B1 P1 S2 Se1 (P-1, no. 2) by HSE06 -> calculated band gap 3.46 eV
HfZrAl19B42 (Pm), (12-1) surface by r2SCAN (remark: perhaps lowered by a distortion) -> surface energy 1.59 J/m²
Al1 Ba1 Cu2 (R-3m, no. 166) by r2SCAN -> volume 23.0 Å³ per atom
C1 Hf23 N16 O23 U1 (Pm, no. 6) by r2SCANh -> energy of formation -2.88 eV per atom
Cu2 Gd4 O1 (I4/mmm, no. 139), (100)-oriented surface by r2SCAN -> surface energy 1.04 J/m²
CaAl2ThO6 (Pmn21) by r2SCAN -> hole self-trapping energy 0.52 eV, depth of the self-trapped hole's level 1.48 eV
Mg4HfPd4 (I4/mmm) by r2SCAN -> density 7.63 g/cm³, energy above competing phases 13 meV/atom, cohesive energy 3.95 eV/atom, states at Fermi level 0.32 per eV per atom
Hf1 Si1 Ta1 (I4/mmm, no. 139) by r2SCAN -> energy of formation -0.70 eV per atom
P1 Pt15 S15 Tc1 (P1, no. 1) by r2SCAN -> net moment 0.00 μB per atom
Li1 Lu15 O40 Ti7 W1 (P1, no. 1) by r2SCAN -> net moment 0.00 μB per atom
SrPd2As2 (I4/mmm), (114) surface by r2SCAN -> work function 4.10 eV
Ca1 Ga4 (I4/mmm, no. 139), (112)-oriented surface by r2SCAN -> surface energy 0.61 J/m²
Mn1 O4 Sr1 (P21/c, no. 14) by r2SCAN+U (remark: the magnetic order is undecided) -> net moment 0.17 μB per atom
Ni7 Pd1 (Fm-3m, no. 225), (110)-oriented surface by r2SCAN -> work function 4.52 eV
Ba1 Ca1 Pt4 (F-43m, no. 216) by PBEsol -> net moment 0.00 μB per atom
Ca23 O32 Rb1 Ta1 Zr3 (Fmm2, no. 42) by r2SCAN0 -> static permittivity 11.9
B2 O3 (Cmcm, no. 63) by r2SCAN -> volume 10.0 Å³ per atom [expt.: B2 O3 (P3121): volume 9.05 Å³/atom (diffraction)]
BaHgSe2 (Cmc21) by r2SCAN -> shear modulus 14 GPa, Young's modulus 35 GPa
S1 Sc1 Se1 (C2/m, no. 12) by r2SCAN -> calculated band gap 1.29 eV
Na15 O20 W4 (P-1, no. 2) by r2SCAN+U -> volume 12.3 Å³ per atom
N8 Sc6 W1 (Fm-3m, no. 225) by LDA -> bulk modulus 210 GPa
Mg3 O4 Zn1 (I4/mmm, no. 139), (100)-oriented surface by r2SCAN+rVV10 -> surface energy 1.21 J/m²
CuPt-ordered In2AsP (R3m, no. 160) by the study of doping limits (r2SCAN, against HSE06's band edges) -> p-type doping limit above the valence-band top -0.48 eV, n-type doping limit below the conduction-band bottom -1.06 eV
Ni1 Sc2 Si2 (C2/m, no. 12) by r2SCAN -> mean energy of a set of vacancies 2.05 eV
Ag1 Ga15 La8 O36 (P2, no. 3) by r2SCANh -> volume 13.2 Å³ per atom
Co2 Cu1 Rh1 Te6 (P-31m, no. 162) by r2SCAN+rVV10 -> density 8.11 g/cm³, energy above competing phases 43 meV/atom, cohesive energy 3.72 eV/atom, states at Fermi level 0.42 per eV per atom
Sr4GeSi3O8(OH)8 (C2) by HSE06 with spin-orbit coupling where it matters, at 300 K -> density-of-states mass of the electrons in HSE06 0.48 mₑ
Cs1 In2 Sb3 (Pm, no. 6) by r2SCAN+rVV10 -> net moment 0.00 μB per atom
Ge2 Si2 Sn1 (C2/m, no. 12) by r2SCAN+rVV10 -> volume 23.4 Å³ per atom
Mg1 N3 Sb1 Zn1 (Cmc21, no. 36) by HSE06 -> calculated band gap 1.11 eV
Ta2O5 (Fm-3m) by HSE06 -> energy of formation -2.92 eV per atom [expt.: Ta2O5 (phase not stated): formation enthalpy -3.029 eV/atom (298 K)]
Ge1 O8 Si3 (P-4, no. 81) by r2SCAN -> density 2.09 g/cm³, energy above competing phases 44 meV/atom, cohesive energy 6.06 eV/atom